1. ZrGeSi2O8 (No. 5), (100)-plane biaxial strain: -3%: PBEsol a-axis length 7.400 Å, unit cell dimension b 7.174 Å, length of lattice vector c 7.157 Å, crystal density 3.043 g/cc, nearest-neighbor distance averaged over all atoms 1.674 Å, shortest Zr nearest-neighbour distance 1.940 Å
2. alpha-Pb3V2O8 (C2): r²SCAN a-axis length 9.414 Å, unit cell dimension b 6.279 Å, length of lattice vector c 7.484 Å, crystal density 7.136 g/cc, nearest-neighbor distance averaged over all atoms 1.878 Å, conventional unit cell angle β 116.4 ° [measured: a = 9.348 Å (diffraction, on the paper's own axes)]
3. In3AlO6 (No. 146): PBEsol a-axis length 5.325 Å, length of lattice vector c 14.04 Å, crystal density 6.755 g/cc, nearest-neighbor distance averaged over all atoms 1.994 Å
4. Mo2SeS3 (No. 156), (0001)-plane biaxial strain: +1.6%: rev-vdW-DF2 a-axis length 3.251 Å, length of lattice vector c 12.41 Å, crystal density 5.366 g/cc, nearest-neighbor distance averaged over all atoms 2.444 Å, shortest Mo nearest-neighbour distance 2.420 Å, longest Mo bond length in the first coordination shell 2.537 Å
5. Co2AlBi (No. 4), [010] axis strained uniaxially by +0.5%: PBE a-axis length 4.892 Å, unit cell dimension b 4.989 Å, length of lattice vector c 4.979 Å, crystal density 9.671 g/cc, nearest-neighbor distance averaged over all atoms 2.484 Å, shortest Al nearest-neighbour distance 2.405 Å
6. ZrPtS2Se2, freestanding sheet, in-plane uniaxial ε = +1.5%, ⊥ shortest lattice translation: PBE a-axis length 3.683 Å, unit cell dimension b 6.141 Å, nearest-neighbor distance averaged over all atoms 2.492 Å, distance between the outermost atomic planes 3.292 Å, shortest Zr nearest-neighbour distance 2.508 Å, longest Zr bond length in the first coordination shell 2.773 Å
7. Ba2Au3Sb3O8 (R32), at 7.5 GPa: PBE a-axis length 8.881 Å, length of lattice vector c 10.94 Å, crystal density 9.056 g/cc, nearest-neighbor distance averaged over all atoms 2.260 Å, longest Sb bond length in the first coordination shell 2.251 Å, volume change -6.489 %
8. Tm2Ni3B2C4 (Cmmm): PBE a-axis length 7.428 Å, unit cell dimension b 8.050 Å, length of lattice vector c 3.533 Å
9. SrNi2O3 (No. 59): PBE+U a-axis length 3.832 Å, unit cell dimension b 12.27 Å, length of lattice vector c 3.598 Å
10. InGaN2 (R3m), -1.2% biaxial strain in the (0001) plane: PBE a-axis length 3.353 Å, length of lattice vector c 16.84 Å, crystal density 6.457 g/cc, nearest-neighbor distance averaged over all atoms 2.008 Å, shortest Ga nearest-neighbour distance 1.939 Å, longest Ga bond length in the first coordination shell 2.033 Å
11. LiMgPtSn (No. 216): PBEsol a-axis length 6.415 Å, crystal density 8.679 g/cc, nearest-neighbor distance averaged over all atoms 2.778 Å [measured: a = 6.397 Å (diffraction)]
12. Sn2CSi5 (No. 35), at 4 gigapascals: r²SCAN a-axis length 7.519 Å, unit cell dimension b 7.656 Å, length of lattice vector c 5.438 Å, crystal density 4.136 g/cc, nearest-neighbor distance averaged over all atoms 2.183 Å, shortest Sn nearest-neighbour distance 2.264 Å
13. Ba2Ni3P4 (Ibam): PBE a-axis length 9.258 Å, unit cell dimension b 12.27 Å, length of lattice vector c 5.934 Å
14. NbMo (No. 35), (001)-plane biaxial strain: -1.5%: r²SCAN a-axis length 3.166 Å, unit cell dimension b 4.514 Å, length of lattice vector c 13.83 Å, crystal density 9.520 g/cc, nearest-neighbor distance averaged over all atoms 2.736 Å, shortest Mo nearest-neighbour distance 2.694 Å
15. MnOTe (No. 44), (001)-plane biaxial strain: +1%: PBEsol a-axis length 6.949 Å, unit cell dimension b 6.949 Å, length of lattice vector c 9.476 Å, crystal density 5.764 g/cc, nearest-neighbor distance averaged over all atoms 2.160 Å, shortest Te nearest-neighbour distance 2.676 Å [measured: unstrained MnOTe (phase not stated): density 5.08 g/cm³ (powder)]
16. CrMnO4 (No. 65), [001] axis strained uniaxially by +2.4%: PBE a-axis length 6.241 Å, unit cell dimension b 6.243 Å, length of lattice vector c 2.959 Å, crystal density 4.923 g/cc, nearest-neighbor distance averaged over all atoms 1.907 Å, shortest O nearest-neighbour distance 1.906 Å